First-principles data

Crystal & Space group & System & expt. & Theory & Result \\
\hline
rhombohedral Nb1 O8 Zr3 & R-3m, no. 166 & at 2.5 GPa & - & GGA-PBEsol & lattice parameter a 3.554 Å; unit cell dimension c 34.74 Å; ρ_calc 6.483 g/cm3; average nearest-neighbour interatomic distance 2.160 Å; minimum first-shell distance around Zr 2.180 Å; largest Zr–ligand distance in the first coordination shell 2.206 Å \\
CSiO4 & F-43m & - & - & MACE-MPA-0 (machine-learned potential) & bulk modulus B_0 184 GPa \\
orthorhombic Al1 As4 B3 & Imm2, no. 44 & at 1.5 GPa & - & rev-vdW-DF2 & V/N 15.8 Å³ per atom \\
Nb1 Se1 Te1 & - & two-dimensional crystal & - & r²SCAN & average nearest-neighbour interatomic distance 2.668 Å; thickness between the outermost atoms 3.829 Å; lattice parameter a 3.586 Å; unit cell dimension b 6.200 Å; avg. NN distance at the Nb site (6 neighbors) 2.708 Å \\
monoclinic Nb1 O4 Sb1 & P21/c, no. 14 & - & Nb1 O4 Sb1 (Pna21): band gap 3.1 eV (powder, diffuse reflectance) & WC & calculated bandgap energy 2.03 eV \\
InGaAlP3 & Cm & - & - & PBE+D3 & harmonic average of the effective mass of holes over crystal directions 0.284 m₀ \\
monoclinic Co2 Rh1 & C2/m, no. 12 & - & - & WC & net magnetic moment μ 1.34 μ_B/atom \\
monoclinic ordered Sn0.875Ge0.125O & Cm, no. 8 & - & - & HSE06 & calculated bandgap energy 2.06 eV \\